Simulation summary

| compound | symmetry | case | method | remark | ionization potential [eV] | experimental value |
|---|---|---|---|---|---|---|
| monoclinic ordered SnS₁.₅Se₀.₅ | Cm | free-standing 2D crystal, 2 layers | PBE+D3(BJ) | doubtful | 6.1 | - |
| InAl2P3 | P3m1 | (11-20) surface, 7.9 Å film | PBEsol | - | 5.6 | - |
| monoclinic CdSbSe₃ | C2/m | free-standing 2D crystal, 1 layer | PBE+D3(BJ) | - | 5.7 | - |
| tetragonal ordered InAs₀.₄Sb₀.₆ | I4̄m2 | (100) facet, 9.2 Å film | PBE | - | 4.6 | - |
| monoclinic MgCd₂SeTe₂ | Cm | (010) facet, 4.5 Å film | r2SCAN | - | 6.0 | - |
| rhombohedral ordered Mg₀.₅Cd₀.₅S | R3m | (112̄0) facet, 4.1 Å film | HSEsol | - | 7.1 | - |
| HfNBr | Pmmn | sheet, 1 layer | HSE06@PBE | - | 6.8 | - |
| alpha-CsCl | - | (110) facet, 11.5 Å film | PBE | - | 5.1 | CsCl (Pm-3m): ionisation energy 7.71 eV (photoelectric threshold) |
| trigonal MgBe₂As₂ | P3̄m1 | (112̄0) facet, 7.5 Å film | r2SCAN | - | 5.0 | - |
| 4H diamond (C) | P6₃/mmc | (0001) facet, 4.1 Å film, hydrogen-capped | PW91 | - | 4.1 | - |
| zinc-blende ZnS | - | (110) facet, 5.7 Å film | PBEsol | - | 6.0 | ionisation energy 7.5 eV ((110) face, photoemission) |
| scheelite-type AgReO₄ | - | (001) facet, 8.7 Å film | BLYP | - | 7.4 | - |
| tetragonal LaCuOSe | P4/nmm | (100) facet, 6.0 Å film | HSE03 | - | 3.8 | - |
| In₃AlGa₂Se₃Te₃ | - | free-standing 2D crystal | r2SCAN+D3(BJ) | doubtful | 5.1 | - |
| tetragonal BaWO₄ | - | (001) facet, 6.5 Å film | PBE | - | 6.8 | - |
| B2NP | P3m1 | (11-20) surface, 4.3 Å film | PBE | - | 5.4 | - |
| hexagonal GaP | - | (101̄0) facet, 16.6 Å film | r2SCAN | - | 5.4 | GaP (F-43m): ionisation energy 6.01 eV |
| wurtzite CdTe | P63mc | (10-10) surface, 8.1 Å film | LDA | - | 5.6 | CdTe (F-43m): ionisation energy 5.8 eV |
| CuPt-ordered In₀.₅Ga₀.₅P | R3m | (112̄0) facet, 8.0 Å film | rSCAN | - | 5.6 | - |
| orthorhombic LiSbF₂Br₂ | Pmn2₁ | (100) facet, 3.9 Å film | PBE0@PBE | - | 7.9 | - |
| monoclinic In₂Si₂O₇ | C2/m | (110) facet, 15.4 Å film | LDA | - | 7.6 | - |
| orthorhombic BaCl₂ | - | (010) facet, 7.1 Å film | PBE | - | 7.4 | - |
| monoclinic ordered Ga₀.₅Al₀.₅As | Cm | (010) facet, 4.0 Å film | MS2 | - | 5.6 | - |
| trigonal Al₂NP | P3m1 | (112̄0) facet, 6.9 Å film | HSE06 | - | 5.8 | - |